At the r2SCAN meta-GGA level, hexagonal TiFeGe (titanium iron germanide) (space group #189) shows a volume of 14.1 A^3/atom.

At the r2SCAN meta-GGA level, monoclinic VZnC (vanadium zinc carbide) (space group #12) shows a volume of 10.8 A^3/atom.

According to r2SCAN meta-GGA, monoclinic BaAlRhO<sub>4</sub> (barium aluminum rhodium oxide) (space group #11) has a volume of 13.3 A^3/atom.

At the r2SCAN meta-GGA level, triclinic CaPt<sub>2</sub>O<sub>5</sub> (calcium platinum oxide) (space group #2) (non-spin-polarized) shows a volume of 13.3 A^3/atom.

According to r2SCAN meta-GGA, orthorhombic GeN<sub>4</sub>Zr<sub>2</sub> (space group #64) has a volume of 12.8 A^3/atom.

According to r2SCAN meta-GGA, triclinic Cu<sub>3</sub>HfO<sub>5</sub> (copper hafnium oxide) (space group #2) has a volume of 10.8 A^3/atom.

At the r2SCAN meta-GGA level, Sc2Ag3Ge3 (space group Amm2) shows a volume of 18.2 A^3/atom.

At the r2SCAN+rVV10 level, InNbRuS5 (space group #141) shows a volume of 19.9 A^3/atom.

According to r2SCAN+rVV10, monoclinic diindium trisulfide (space group #9) (non-spin-polarized) has a volume of 26.0 A^3/atom. As measured, In2S3 (R-3c) has a volume of 21.83 Å³/atom (diffraction).

At the r2SCAN meta-GGA level, AlB2-type YB2 (space group P6/mmm) shows a volume of 12.2 A^3/atom. When YB2 (P6/mmm) is measured, the volume is 11.98 Å³/atom (diffraction).

At the r2SCAN meta-GGA level, BaPdO2 (space group Pnma) shows a volume of 18.8 A^3/atom.

At the r2SCAN meta-GGA level, hexagonal BFe<sub>6</sub>Ge<sub>2</sub> (space group #189) shows a volume of 11.4 A^3/atom.